At the the study of adsorption in BEEF-vdW (on RPBE's structures) level, a Ta₄MoC₄(001) slab (space group I4/m, no. 87) shows a Bayesian error estimate for the CO adsorption energy (BEEF-vdW) of 0.31 eV. At the r²SCAN level, NiSi₃P₄ (space group I-42m, no. 121) shows a D_calc of 3.20 g/cm³, an energy above the lowest-energy combination of other phases of -13 meV per atom and a cohesive energy (E_coh) of 4.32 eV per atom. According to r²SCAN, ZrAl (space group Fm-3m, no. 225) has a net magnetic moment μ of 0.00 Bohr magnetons per atom. According to r²SCAN, PbY₄N₃ (space group P6₃/mmc, no. 194) has a heat of formation of -1.63 eV per atom. According to r²SCAN, Li₂AgGa₂ (space group R-3m, no. 166) has a heat of formation of -0.26 eV per atom. According to r2SCAN+rVV10, an Y₃ThSb₄(201) slab (space group Cmmm, no. 65) has a γ_surf of 0.75 J m⁻². At the r²SCAN level, interstitial cobalt in fluorite-type CoSi₂ shows a Co binding energy (one added atom) of 0.48 eV, a volume occupied by a single inserted Co atom of 3.3 Å³ and a change in the cell's net magnetic moment due to a single cobalt interstitial of 0.00 μB. At the r²SCAN level, Pd2BiTe (space group P-6m2) shows a net magnetic moment μ of 0.00 Bohr magnetons per atom. According to r²SCAN, a neutral Sr vacancy in SrPdCd2 (space group Cmcm) has a net magnetic moment of the vacancy supercell relative to the pristine supercell of 0.00 μB. According to r²SCAN, NiGa₁₄AlO₂₄ (space group P1, no. 1) has a D_calc of 5.76 g/cm³, an energy above the lowest-energy combination of other phases of 22 meV per atom and a cohesive energy (E_coh) of 4.98 eV per atom. According to HSE06, CaLa₇Y₂₄O₄₈ (space group R-3, no. 148) has a D_calc of 5.22 g/cm³ and an energy above the lowest-energy combination of other phases of 49 meV per atom. According to r2SCAN+rVV10, a Na₂Pb₃Br₈(10-11) slab (space group R-3m, no. 166) has a γ_surf of 0.21 J m⁻². At the r2SCAN+D4 level, ordered W₀.₇₅Mo₀.₂₅S₂ (space group P-6m2, no. 187) shows a volume of 18.2 Å^3/atom. At the r²SCAN level, ScZr₅N₆ (space group C2/m, no. 12) shows a heat of formation of -2.00 eV per atom. At the the study of a defect (r2SCAN, against HSE06's band edges, with one trapped carrier's self-interaction removed) level, substitutional copper on the zinc site in ZnBe₃Se₄ (space group P-43m, no. 215) shows a defect formation enthalpy at mid-gap EF under the growth conditions most favourable to the defect of -0.22 eV. According to r2SCAN+rVV10, Cu₂HgSiSe₂S₂ (space group C2, no. 5) has a K0 of 77 GPa. According to r2SCAN+U ΔSCF, scaled to measurement, Sr₂GeO₄ (space group P2₁/c, no. 14) has a predicted lowest Ce³⁺ 4f → 5d excitation energy of 3.53 eV. At the r2SCAN+rVV10 level, TbAgGa₂ (space group Pnma, no. 62) (remark: 4f moments left out) shows a net magnetic moment μ of 0.00 Bohr magnetons per atom. According to a hydrogen-like model (on r2SCAN+rVV10's band mass), sodium at an interstitial site in Cu₂ZnGeTe₃S (space group Cm, no. 8) (remark: a hydrogen-like estimate) has a donor transition level below the conduction band minimum of 0.02 eV and a min(ET − EV, EC − ET) for the deepest defect level of 0.02 eV. At the HSE06+D3 level, Ge4Se9 (space group Pca21) shows a net magnetic moment μ of 0.00 Bohr magnetons per atom. According to r²SCAN, Sr₇YAl₁₆Si₁₆O₆₄ (space group P-3, no. 147) (remark: the magnetic order is undecided) has a net magnetic moment μ of 0.01 Bohr magnetons per atom. At the PBE0 level, K₂HfBr₆ (space group P2₁/c, no. 14) shows a PBE0 band gap of 5.27 eV. At the r²SCAN level, MgRuO₄ (space group P2/c, no. 13) shows a D_calc of 4.91 g/cm³, an energy above the lowest-energy combination of other phases of 42 meV per atom and a cohesive energy (E_coh) of 4.82 eV per atom. At the r²SCAN level, a Fe₃InSn₂(0001) slab (space group P6/mmm, no. 191) shows a γ_surf of 1.17 J m⁻². In experiments on Cu3SbS3 (I-43m), the band gap is 1.0 eV (approximate). At the HSE06 level, wittichenite-type Cu₃SbS₃ shows a calculated E_gap of 1.87 eV. At the r2SCAN+rVV10 level, Y₄BBr₅ (space group C2/m, no. 12) shows a net magnetic moment μ of 0.00 Bohr magnetons per atom. According to r²SCAN, YGe₃ (space group Pm-3m, no. 221) has a net magnetic moment μ of 0.00 Bohr magnetons per atom. Experimentally, AgCuS (Cmcm) has a volume of 18.00 Å³/atom (diffraction). According to HSEsol, AgCuS (space group Cmcm, no. 63) has a volume of 18.1 Å^3/atom. According to r²SCAN, nitrogen dissolved at low concentration in ZrTa₃C₄ (space group I4/mmm, no. 139) has a C-site substitutional solution enthalpy of N of -1.68 eV, an enthalpy of solution of N substituting for C at the solubility limit of 0.39 eV and a volume change per N atom substituting for C of -0.7 Å³. At the r²SCAN level, BaRh₂Ge₄S₆ (space group Pbca, no. 61) shows a net magnetic moment μ of 0.00 Bohr magnetons per atom. At the r2SCAN+rVV10 level, Ga(SH)S (space group Pca2₁, no. 29) shows a heat of formation of -0.56 eV per atom. At the r²SCAN level, CdAlSbS (space group Pca2₁, no. 29) shows a D_calc of 4.50 g/cm³, an energy above the lowest-energy combination of other phases of 31 meV per atom and a cohesive energy (E_coh) of 3.11 eV per atom.